Boltzmann equation in r²SCAN gives AsCuGeTe (R3m) (remark: without scattering by electrons; metallic, and in good metals electrons carry most of the heat; the lattice part leaves out scattering by electrons, so may be too high) a r²SCAN Wiedemann-Franz electronic thermal conductivity κ_el at 300 K of 15.00 W/mK, a ratio of maximum to minimum directional lattice thermal conductivity at 300 K from the Boltzmann transport equation with the r2SCAN functional of 1.05, a lattice contribution to the thermal conductivity along the least conducting axis at 300 K, calculated by solving the BTE with the r²SCAN functional of 12.30 W/mK and an average κ_L at 300 K (BTE, r2SCAN) of 12.74 W/mK. DFT (r2SCAN) predicts that O₇P₂Si (P6₃/m) has a shear modulus μ of 74 GPa and a tensile modulus of 177 GPa. the Boltzmann equation for a metal (on r²SCAN's electron-phonon coupling, with PBEsol's spin-orbit correction) predicts that HfTi3N2 (Amm2) has an electron mean free path λ at 300 K (r2SCAN, with any SOC correction) of 5.1 nm, an intrinsic (phonon-limited) resistivity ρ_e-ph at T = 300 K (r²SCAN plus SOC correction, if any) of 28.81 μΩ·cm, an electrical resistivity of a square nanowire 8 nm wide at 300 K (r2SCAN, with any SOC correction) of 21.1 μΩ·cm, a r2SCAN Drude scattering time τ of electrons at 300 K, including any SOC correction of 12.0 fs, a resistivity anisotropy ρ_max/ρ_min of 3.36 and a ρ_ph(300 K) along the most conductive axis of 15.64 μΩ·cm. r²SCAN, for the best-conducting or the mean polarisation gives ordered Hf₀.₇₅Ti₀.₂₅C (Pm3̄m) (remark: above a zero of ε1 at 1.01 eV that is too damped to count) a lowest plasmon energy for the most conductive or the average polarisation of 10.29 eV. r²SCAN+U gives Bi₂Sn₃Te₆ (R3̄m) a ρ_calc of 6.79 g/cm3 and an energy above the convex hull of competing phases of 3 meV/atom. DFT (r2SCAN) predicts that Ba4Zr3O10 (I4/mmm) (remark: without LO-TO splitting) has a highest-frequency Γ mode without LO–TO splitting of 696 cm^-1. r²SCAN+D4 predicts that C₃Th₄ (R3̄m) (remark: the magnetic order is undecided) has a net magnetic moment μ of 0.1 μB per atom. Boltzmann equation in the hybrid HSE06 predicts that Ba₂NdO₆Sb (R3̄) has a relative coherence contribution to the lattice thermal conductivity at 300 K (BTE, HSE06) of 27.66 %, a κ_ph anisotropy ratio (max/min, 300 K, HSE06-BTE) of 1.08, a LTC in the most thermally resistive direction at 300 K from the phonon Boltzmann equation at the HSE06 level of 1.30 W/mK, a mode-averaged relative phonon linewidth ⟨Γ/ω⟩ (HSE06 + BTE, 300 K) of 4.81 % and a κ_l,avg (HSE06, T = 300 K) of 1.33 W/mK. AMSET (on r²SCAN's bands) predicts that BaS₂ (C2/c) has an electron drift mobility in the photodiode of 16.9 cm²/Vs and a mobility μ_p of holes in the photodiode material of 2.5 cm²/Vs. DFT (r2SCAN) gives the (20-21) surface of Hf2ZrN (P63/mmc) a surface energy per unit area of 1.9 J m⁻². G0W0@PBEsol predicts that ordered Mg₀.₅Zn₀.₅Ag (Fm3̄m) (start: PBEsol) has an electron lifetime at 2 eV (G0W0 on PBEsol) of 16.1 fs, an inelastic mean free path λ for electrons at 2 eV from one-shot GW with a PBEsol starting point of 16.9 nm, a PBEsol+G0W0 quasiparticle lifetime of holes 2 eV below the Fermi level of 9.9 fs, a PBEsol+G₀W₀ inelastic mean free path (IMFP) of 2 eV holes of 10.6 nm and an inelastic mean free path λ for electrons at 5 eV from one-shot GW with a PBEsol starting point of 4.4 nm. r²SCAN, from the Fermi surface predicts that 2H-NbSe2 (P63/mmc) has a ⟨ħω_p⟩ of 1.26 eV. As measured, it has a plasma energy of 1.21 eV (along c, conductivity sum rule to 8). DFT (r2SCAN) gives the (012) In₆LaNi₃ surface (Pmmn) (without spin polarization) a work function Φ of 4.0 eV. hybrid DFT (HSE06) gives SrFeN2 (P-1) (remark: without scattering by spins) a κ_L along a at 300 K (HSE06, BTE) of 2.47 W/mK, a lattice thermal conductivity κ_b at 300 K from HSE06 BTE calculations of 2.76 W/mK, a c-axis κ_l at T = 300 K obtained by solving the BTE at the HSE06 level of 3.12 W/mK, an average isotopically pure lattice thermal conductivity at 300 K (BTE, HSE06) of 2.73 W/mK and a phonon thermal conductivity in the direction of highest conductivity at 300 K from HSE06 Boltzmann transport calculations of 3.19 W/mK. r²SCAN+U predicts that O₃Rb₂V (Cmce) (temperature: 300) (remark: without scattering by spins) has a lattice thermal conductivity along the most conductive direction at 300 K (BTE, r2SCAN+U) of 1.88 W/mK, an average lattice thermal conductivity of the isotopically pure crystal at 300 K (BTE, r2SCAN+U) of 1.35 W/mK, a κ_ph,a (300 K, r2SCAN+U BTE) of 1.88 W/mK, a b-axis lattice thermal conductivity κ_l at T = 300 K from Boltzmann transport theory at the r²SCAN+U level of 1.01 W/mK and a c-axis lattice thermal conductivity at 300 K from the Boltzmann transport equation with r2SCAN+U of 1.14 W/mK. PBEsol, harmonic gives Ge₂Ir₄Sr (P4₂/mnm) (element: Ge) a single-axis r.m.s. vibration amplitude of germanium at 298 K calculated with the PBEsol functional of 0.0657 angstrom. phonons at Γ and the response to a field (r²SCAN+rVV10) gives Mg2GeO4 (Fd-3m) an ε_static as supplied to AMSET of 7.9 and an effective polar optical phonon energy ħω_po of 83 meV. hybrid DFT (HSE06) predicts that Cu₂MgS₂Se₂Si (C2) has a calculated E_gap of 2.5 eV. DFT (r2SCAN) gives Ag₂GeHgS₄ (I4̄2m) (carriers: holes, per-atom: 0.05) a r2SCAN-calculated critical temperature for superconductivity at a hole doping level of 0.05 per atom of 0.5 K, a r2SCAN superconducting transition temperature from anisotropic theory with 0.05 holes per atom of 0.6 K, an EPC constant λ at a p-type doping level of 0.05 holes/atom (r2SCAN) of 0.439 and a logarithmic average phonon frequency ω_log at 0.05 holes per atom in r2SCAN of 8.0 meV. r²SCAN+rVV10 predicts that Ge₂Pd (Pnnm) (wavelength: 380, thickness: 10) has a b* (yellowness/blueness) of -4, a C* value in CIELAB colour space of 4, a planar-surface α_s of 42 %, a visible light transmission (VLT) at 10 nm film thickness of 18 %, a width of the hyperbolic energy window of 0.00 eV and a polarization-dependent reflectance difference (380 nm) of 9 points. r²SCAN+rVV10 gives the (012) C₂F₄ surface (P2₁/c) a surface energy per unit area of 0.1 J m⁻². hybrid DFT (HSE06) gives Cs₂GeS₃ (Cmce) a calculated E_g (direct) of 2.65 eV. hybrid DFT (HSE06) predicts that Ca₆O₈V (Fm3̄m) has a calculated E_g (direct) of 3.03 eV. r²SCANh gives Ca₆O₈Ti (Fm3̄m) a static k value of 15. DFT (r2SCAN) predicts that PbSb2O6-type CaO₆Sb₂ (P3̄1m) has an a-axis lattice thermal conductivity at 300 K (r2SCAN, phonon BTE) of 16.06 W/mK, a κ_lat,b (300 K, BTE, r2SCAN) of 16.06 W/mK, a phonon thermal conductivity along the c axis at 300 K from r2SCAN Boltzmann transport calculations of 6.28 W/mK, a phonon mean free path at which the normalized cumulative κ_L reaches 0.5 (BTE with r2SCAN, T = 300 K) of 42.4 nm, a directionally averaged lattice thermal conductivity κ_l at 300 K for a monoisotopic composition (Peierls–Boltzmann equation, r2SCAN) of 12.95 W/mK and a 4-phonon to total scattering rate ratio for heat-carrying modes (phonon BTE, r2SCAN, 300 K) of 3.8 %. DFT (r2SCAN) gives F₈Li₂Zn₃ (C2/m) an a-axis lattice thermal conductivity at 300 K (r2SCAN, phonon BTE) of 3.03 W/mK, a κ_lat,b (300 K, BTE, r2SCAN) of 5.20 W/mK, a phonon thermal conductivity along the c axis at 300 K from r2SCAN Boltzmann transport calculations of 5.65 W/mK, a phonon mean free path at which the normalized cumulative κ_L reaches 0.5 (BTE with r2SCAN, T = 300 K) of 29.4 nm, a directionally averaged lattice thermal conductivity κ_l at 300 K for a monoisotopic composition (Peierls–Boltzmann equation, r2SCAN) of 4.55 W/mK and a 4-phonon to total scattering rate ratio for heat-carrying modes (phonon BTE, r2SCAN, 300 K) of 10.4 %. r²SCAN, from the optical spectrum predicts that Sr2IrGa (R3m) has a ħω_p (Drude) of 3.38 eV. r²SCAN, from the optical spectrum gives Nb6Si5 (Ibam) a ħω_p (Drude) of 2.55 eV. r²SCAN+rVV10 gives ordered Sc₂Te₂.₅S₀.₅ (C2/m) a formation energy from the elements of -1.5 eV atom⁻¹. r²SCAN+U gives Fe₂O₇P₂ (P1̄) a shear modulus μ of 51 GPa and a tensile modulus of 133 GPa. DFT (r2SCAN) predicts that Ti2MnB2 (P4/mbm) has a formation energy from the elements of -0.7 eV atom⁻¹. DFT (r2SCAN) predicts that AgCdCuSiTe₄ (I4̄) has a r2SCAN Boltzmann-transport lattice thermal conductivity κ_l along the best-conducting direction at 300 K of 2.20 W/mK.